{"compound": "niobium digermanide", "space_group": "#62", "method": "MACE-MPA-0 (machine-learned potential)", "remark": "without LO-TO splitting", "highest Γ-point phonon frequency [cm⁻¹]": 279}
{"compound": "Lu₃Sb₂Te", "space_group": "#194", "method": "PET-MAD-S 1.6 (machine-learned potential)", "remark": "without LO-TO splitting", "highest Γ-point phonon frequency [cm⁻¹]": 156}
{"compound": "Mo₂Co₅Ru", "space_group": "#38", "method": "SevenNet-l3i5 (machine-learned potential)", "remark": "without LO-TO splitting", "highest Γ-point phonon frequency [cm⁻¹]": 270}
{"compound": "KIrO2", "space_group": "P-3m1", "method": "GAM", "remark": "without LO-TO splitting", "highest Γ-point phonon frequency [cm⁻¹]": 441}
{"compound": "Pb2Hg2SeTe3", "space_group": "R-3m", "method": "PET-MAD-S 1.6 (machine-learned potential)", "remark": "without LO-TO splitting", "highest Γ-point phonon frequency [cm⁻¹]": 116}
{"compound": "Ca2BiI", "space_group": "R-3m", "method": "MACE-MPA-0 (machine-learned potential)", "remark": "without LO-TO splitting", "highest Γ-point phonon frequency [cm⁻¹]": 164}
{"compound": "Cs₂Rb₂KCuP₂", "space_group": "#166", "method": "MACE-MPA-0 (machine-learned potential)", "remark": "without LO-TO splitting", "highest Γ-point phonon frequency [cm⁻¹]": 318}
{"compound": "CsLaS₂", "space_group": "#166", "system": "biaxial ε_∥ = -0.8%, (112̄0) plane", "method": "GGA-PBEsol", "remark": "without LO-TO splitting", "highest Γ-point phonon frequency [cm⁻¹]": 241}
{"compound": "C₂₈H₁₈N₂O₂", "space_group": "#14", "system": "under 6 GPa", "experiment": "C28H18N2O2 (P21/c) at ambient pressure: highest zone-centre phonon 3376 cm⁻¹ (powder, infrared absorption in KBr)", "method": "MACE-MPA-0+D3(BJ) (machine-learned potential)", "remark": "without LO-TO splitting", "highest Γ-point phonon frequency [cm⁻¹]": 3296}
{"compound": "Ti5Ni4Al", "space_group": "P4/mmm", "method": "MACE-MPA-0 (machine-learned potential)", "remark": "without LO-TO splitting", "highest Γ-point phonon frequency [cm⁻¹]": 306}
{"compound": "InGa₂B₂P₅", "space_group": "#160", "method": "MACE-MPA-0 (machine-learned potential)", "remark": "without LO-TO splitting", "highest Γ-point phonon frequency [cm⁻¹]": 591}
{"compound": "BaSbSe₂F", "space_group": "#14", "method": "rVV10", "remark": "without LO-TO splitting", "highest Γ-point phonon frequency [cm⁻¹]": 288}
{"compound": "TiAgGe₂", "space_group": "#129", "method": "HSE03", "remark": "without LO-TO splitting", "highest Γ-point phonon frequency [cm⁻¹]": 241}
{"compound": "Cd₃Hg₂S₄Se", "space_group": "#119", "method": "PET-OMat-S (machine-learned potential)", "remark": "without LO-TO splitting", "highest Γ-point phonon frequency [cm⁻¹]": 267}
{"compound": "PdZn₂", "space_group": "#12", "method": "MACE-MPA-0 (machine-learned potential)", "remark": "without LO-TO splitting", "highest Γ-point phonon frequency [cm⁻¹]": 178}
{"compound": "BaLiPt", "space_group": "#129", "method": "GGA-PBEsol", "remark": "without LO-TO splitting", "highest Γ-point phonon frequency [cm⁻¹]": 362}
{"compound": "Ca₂MgCu₂", "space_group": "#71", "method": "GGA-PBEsol", "remark": "without LO-TO splitting", "highest Γ-point phonon frequency [cm⁻¹]": 223}
{"compound": "TaW2Cu", "space_group": "Fm-3m", "method": "PET-MAD-S 1.6 (machine-learned potential)", "remark": "without LO-TO splitting", "highest Γ-point phonon frequency [cm⁻¹]": 202}
{"compound": "CaScAgTe3", "space_group": "Cmcm", "method": "GGA-PBEsol", "remark": "without LO-TO splitting", "highest Γ-point phonon frequency [cm⁻¹]": 223}
{"compound": "UNi4Al", "space_group": "F-43m", "system": "+3% biaxial strain in the (001) plane", "method": "HSE06 hybrid DFT", "remark": "without LO-TO splitting", "highest Γ-point phonon frequency [cm⁻¹]": 370}
{"compound": "CeFe₂Al₃", "space_group": "#191", "method": "GGA-PBEsol", "remark": "not the ground state; without LO-TO splitting", "highest Γ-point phonon frequency [cm⁻¹]": 478}
{"compound": "rock-salt yttrium nitride", "method": "GGA-PBEsol", "remark": "without LO-TO splitting", "highest Γ-point phonon frequency [cm⁻¹]": 187}
{"compound": "V2CrN", "space_group": "P63/mmc", "method": "PET-OMat-S (machine-learned potential)", "remark": "without LO-TO splitting", "highest Γ-point phonon frequency [cm⁻¹]": 651}
{"compound": "Pb₂LaTaO₆", "space_group": "#12", "method": "MACE-MPA-0 (machine-learned potential)", "remark": "without LO-TO splitting", "highest Γ-point phonon frequency [cm⁻¹]": 714}